Simulation summary

At the r²SCAN level, PbZrSe3 (P63/mmc, #194) shows a formation energy of -0.9 eV/atom.
At the PBE+D3(BJ) level, ScSb3STe5 (R3m, #160) shows an electron effective mass of 0.22 m_e.
In the lab, unstrained Ti4AlN3 (P63/mmc) shows a = 2.988 Å (powder, X-ray diffraction) and a density of 4.76 g/cm³. At the GGA-PBEsol level, 413 MAX phase Ti4AlN3 (-1% equibiaxial strain in (0001)) shows a lattice constant a of 2.935 Å, a lattice constant c of 23.39 Å, a density of 4.960 g/cm³, a mean distance to the nearest neighbour of 2.156 Å, a shortest distance from Ti to its first shell of neighbours of 2.041 Å and a longest distance from Ti to its first shell of neighbours of 2.110 Å.
At the rev-vdW-DF2 level, Ni11Ge2Se4 (P4mm, #99) (-1.2% equibiaxial strain in (001)) shows a density of states within about 0.4 eV of the Fermi level of 0.674 states/eV per atom, an energy relative to the unstrained cell of 2.354 meV/atom and a mean in-plane stress, positive in tension of -2.352 GPa.
According to r²SCAN, β-MoGe2 (shear strain of +3.6% between the [100] and [001] directions) has a density of states within about 0.2 eV of the Fermi level of 0.167 states/eV per atom, a mean Fermi velocity of 4.234 10⁵ m/s, an energy relative to the unstrained cell of 9.809 meV/atom and a shear stress of 5.762 GPa.
According to r2SCAN+D3(BJ), PHF2 (P212121, #19) has a longest distance from F to its first shell of neighbours of 1.611 Å.
According to PET-OMat-S (machine-learned potential), AgSe3 (Im-3m, #229) has a lowest optical phonon at the zone centre (negative if imaginary) of 73.31 cm⁻¹.
According to LAK, HfMoCN (P3m1, #156) ((0001)-plane biaxial strain: -3%, cell clamped out of plane) has a density of states within about 0.2 eV of the Fermi level of 0.332 states/eV per atom and a mean Fermi velocity of 3.789 10⁵ m/s.
According to r2SCAN+D3(BJ), TaMo3S8 (Imm2, #44) (+1.5% equibiaxial strain in (010)) has a density of states within about 0.4 eV of the Fermi level of 0.243 states/eV per atom, an energy relative to the unstrained cell of 6.609 meV/atom and a mean in-plane stress, positive in tension of 4.018 GPa.
According to DFT-LDA, Fe3Co (Cmmm, #65) (uniaxial strain ε = -0.75% along [001]) has a density of states within about 0.2 eV of the Fermi level of 1.373 states/eV per atom, a mean Fermi velocity of 2.708 10⁵ m/s, a spin polarisation near the Fermi level of -7.58 %, a largest spin moment on one atom of 2.106 μB, an energy relative to the unstrained cell of 0.609 meV/atom and a uniaxial stress, positive in tension of -1.967 GPa.
According to bond-order (force field), Cd6Se5Te (Cm, #8) (-0.8% equibiaxial strain in (100)) has an energy relative to the unstrained cell of 0.925 meV/atom and a mean in-plane stress, positive in tension of -0.652 GPa.
At the MACE-MPA-0 (machine-learned potential) level, Ca3PbSe4 (Pmmm, #47) shows a volume of 28 Å³/atom.
At the GGA-PBEsol level, SrTiO3 (P63/mmc, #194) ((0001)-plane biaxial strain: +3.6%, cell clamped out of plane) shows a hole mass (harmonic mean over directions) of 1.573 m_e and a mean in-plane stress, positive in tension of 11.33 GPa.
According to MEAM (force field), Mn2FeNi3 (Pmmm, #47) has a volume of 12 Å³/atom.
According to GGA-PBEsol, In2Ga2AlAs5 (R3m, #160) has a volume of 25 Å³/atom.
According to MACE-MPA-0 (machine-learned potential), MgCdZn6O8 (Cm) (+1% biaxial strain in the (001) plane) has an energy relative to the unstrained cell of 1.232 meV/atom and a mean in-plane stress, positive in tension of 1.539 GPa.
According to revPBE+U, Mg2CrO4 (I4/mmm, #139) has a magnetic moment of 0.3 μB/atom.
Experiment gives AuIn (phase not stated) a band gap of 0 eV (a metal, no gap). According to GGA-PBEsol, AuIn (P4/mmm, #123) has a calculated band gap of 0.0 eV.
At the r²SCAN level, TaHfC2 (P63mc, #186) (remark: doubtful: it includes the strain energy of another functional's geometry) shows a formation energy of -0.5 eV/atom.
According to GGA-PBE, Pb2HfSnO6 (P4/mmm, #123) (at 5 GPa) has a lattice constant a of 4.110 Å, a lattice constant c of 8.149 Å, a density of 9.743 g/cm³, a mean distance to the nearest neighbour of 2.211 Å and a mean distance from the Sn site to its 6 nearest neighbours of 2.045 Å.
At the GGA-PBE level, In4Ga3P2As5 (R3m) (+2.4% biaxial strain in the (0001) plane, other dimensions held) shows a mean distance to the nearest neighbour of 2.568 Å, a shortest distance from Ga to its first shell of neighbours of 2.501 Å and a longest distance from Ga to its first shell of neighbours of 2.598 Å.
According to GGA-PBEsol, MnPtNi6 (Fm-3m, #225) (uniaxial strain ε = +1.5% along [001]) has a density of states within about 0.2 eV of the Fermi level of 1.229 states/eV per atom, a largest spin moment on one atom of 3.435 μB, an energy relative to the unstrained cell of 1.346 meV/atom and a uniaxial stress, positive in tension of 2.630 GPa.
According to GGA-PBE, HfNbCN (P3m1) has a density of 10.69 g/cm³, a mean distance to the nearest neighbour of 2.241 Å, a lattice constant a of 3.130 Å, a lattice constant c of 5.444 Å and a mean distance from the Hf site to its 6 nearest neighbours of 2.284 Å.
According to PET-MAD-S 1.6 (machine-learned potential), Ta3Mo5 (Pmmm, #47) (+3% equibiaxial strain in (010)) has a volume of 17 Å³/atom.